Simulation summary

trigonal HfSn5C6 [P31m] by SCAN (remark: doubtful: it includes the strain energy of another functional's geometry) → enthalpy of formation 0.59 eV per atom
cadmium difluoride, point defect Va_Cd^0 in a sheet, 36-atom cell by DFT-PBE → electron work function 8.87 eV
tetragonal bismuth oxyselenide(101) surface [I4/mmm], 7.4 Å film by DFT (LDA) → IP 4.99 eV; vs measured: Bi2O2Se (I4/mmm): ionisation energy 5.1 eV (n-type, valence band level)
tetragonal SiC7 [P-42m], under -1% of biaxial strain in the (001) plane by DFT-PBE → unit-cell edge length a 3.773 Å, lattice constant c 3.827 Å
Ge5Si2 [P-1], neutral Ge-on-Si antisite (next to 4 Ge), 28-atom cell by DFT-PBEsol → mean outward relaxation of the nearest neighbours around the defect 0.039 Å, largest host-atom relaxation distance 0.043 Å
trigonal GaAlNP(11-20) surface [P3m1], 7.0 Å film by DFT (LDA) → IP 5.41 eV
defect chalcopyrite cadmium aluminum sulfide, point defect Au_Cd, 1 in 5 by HSE06@PBE → calculated maximum gap around the Fermi energy 2.314 eV, calculated gap between the highest occupied and lowest unoccupied levels 0.823 eV, cell spin magnetic moment 0.998 Bohr magnetons, largest local spin magnetic moment μ_spin 0.265 Bohr magnetons; vs measured: undoped CdAl2S4 (I-4): band gap 3.82 eV (single crystal, 295 K, transmittance and reflectance)
monoclinic ordered Hf0.5Zr0.5Se2(010) surface [P2_1/m], 4.0 Å film by DFT (r2SCAN) → IP 6.24 eV
trigonal Ti2Co2NiSi4 [P3m1] by SevenNet-l3i5 (machine-learned potential) → average volume per atom 14.1 Å^3/atom
monoclinic CoPdGe2(100) surface [P2_1], 14.3 Å film by SevenNet-l3i5 (machine-learned potential) → E_surf 0.82 J m⁻²
tetragonal KCoMnAs2 [I-4m2] by PW91 (remark: doubtful) → DOS near E_F (about ±0.2 eV) 0.324 states/eV per atom, spin polarisation in the vicinity of the Fermi level -20.09 %, largest local spin magnetic moment μ_spin 2.345 Bohr magnetons
CrSn2, (0001) thin film, about 10 Å thick, with Mo for the outermost Cr by DFT-PBE → magnetic moment 0.48 μ_B/atom
perovskite-type ScRh3B, point defect Rh_Sc^0, 40-atom cell by DFT-PBE → mean outward relaxation of the nearest neighbours around the defect -0.063 Å, largest host-atom relaxation distance 0.063 Å
orthorhombic TaMo5(010) surface [Cmmm], 20.2 Å film by PW91 (remark: doubtful) → DOS near E_F (about ±0.2 eV) 0.692 states/eV per atom
CuPt-type In0.5Al0.5P(11-20) surface, 8.0 Å film by HSEsol → calculated smallest valence-to-conduction band gap at the same k-point 2.413 eV; vs measured: In0.5Al0.5P (alloy, F-43m): smallest direct gap 2.69 eV (film, 5 K)
Y2ScGaN4 [Cm], (010) surface, 4.9 Å film by DFT (r2SCAN) → E_surf 2.47 J m⁻²
SnGe2SiO8 [Pmmm] by SevenNet-l3i5 (machine-learned potential) → B_0 219 GPa
rhombohedral LaAgO2(11-20) surface [R-3m], 7.7 Å film by DFT-PBE → EA 1.85 eV
rhombohedral ordered Sc0.5Al0.5N(11-20) surface [R-3m], 4.5 Å film by BLYP → IP 3.13 eV
wurtzite indium mononitride(10-10) surface, 9.2 Å film by DFT-PBEsol → calculated E_gap 0.34 eV; vs measured: bulk InN (P63mc): band gap 0.7 eV (photoluminescence)
cubic elemental lithium [Fm-3m] by DFT-PBEsol → unit-cell edge length a 4.335 Å, density 0.566 g/cc, average nearest-neighbor distance ⟨d_NN⟩ 3.065 Å, average nearest-neighbor distance around Li (CN = 12) 3.065 Å; vs measured: a = 4.379 Å (β, fcc), density 0.5445 g/cm³ (ccp, 78 K)
L21 FeCo2In(110) surface, 6.2 Å film by DFT-PBEsol → E_surf 1.91 J m⁻²
orthorhombic MoPt2Si3 [Pmc2_1] by DFT-PBEsol → unit-cell edge length a 3.492 Å, b-axis length 9.140 Å, lattice constant c 5.465 Å; vs measured: a = 3.484, b = 9.151, c = 5.482 Å (293 K, diffraction, on the paper's own axes)
tetragonal RuPdZnPb [P4mm] by rev-vdW-DF2 (remark: doubtful: it includes the strain energy of another functional's geometry) → enthalpy of formation 0.16 eV per atom